DFT results

| compound | symmetry | case | theory | remark | result | expt. |
|---|---|---|---|---|---|---|
| KScSn2O6 | Amm2 | on the lattice of KScTi2O6 | mBJ | - | direction-averaged hole mass mh (harmonic mean) 1.957 mₑ | - |
| orthorhombic RhRu5 | #25 | - | MACE-MPA-0 (machine-learned potential) | - | heat of formation 0.00 eV per atom | - |
| trigonal Sn6C5Ge | #156 | - | LDA | - | unit cell dimension a 3.587 angstrom; unit cell dimension c 18.49 angstrom; ρ 6.807 g/cm3; avg. NN distance rNN 2.205 angstrom; smallest first-neighbour distance of carbon 2.167 angstrom; longest C bond length in the first coordination shell 2.189 angstrom | - |
| cubic Ti3ZrN4 | #221 | - | PBEsol | - | heat of formation -1.89 eV per atom | - |
| tetragonal NbRuSr2O6 | #123 | (110)-plane biaxial strain: +1.6% | PBE | - | atomic volume 13.2 Å3/atom | - |
| monoclinic In2Cd3GeO8 | #8 | (001) plane strained biaxially by +2.25%, remaining dimensions unchanged | revPBE+D3(BJ) | - | calculated minimum direct band gap 0.434 eV | - |
| orthorhombic NiPdCoFe | #47 | - | PBEsol | - | magnetic moment per atom 1.41 μB per atom | Fe0.25Co0.25Ni0.25Pd0.25 (alloy, Fm-3m): saturation moment per atom 1.478 μB (magnetization isotherm at 50 K) |
| tetragonal TiHfSr2O6 | #83 | - | PBEsol | - | unit cell dimension a 5.596 angstrom; unit cell dimension c 4.053 angstrom; ρ 6.510 g/cm3; avg. NN distance rNN 2.105 angstrom; smallest first-neighbour distance of strontium 2.614 angstrom; longest Sr bond length in the first coordination shell 3.071 angstrom | - |
| cubic AlLa3C | #221 | (001)-plane biaxial strain: -3% | PBE | doubtful: the k-mesh, or the interpolation on it, may be too coarse | electronic density of states near the Fermi level (within about 0.2 eV) 0.747 states/eV per atom | - |
| Mo (molybdenum) | - | - | r²SCAN | - | electronic density of states near the Fermi level (within about 0.2 eV) 0.564 states/eV per atom; average Fermi velocity 8.393 10⁵ m/s; melting point 2844 K | melting point 2622 °C, or 2895 K (bcc) |
| trigonal AgSb2AlTe5 | #156 | - | HSEsol | - | calculated band-gap energy 0.00 eV | - |
| GeSe (germanium selenide) | - | free-standing 2D crystal, in-plane εxx = εyy = -1% | HSE06 | - | calculated minimum direct band gap 3.347 eV | - |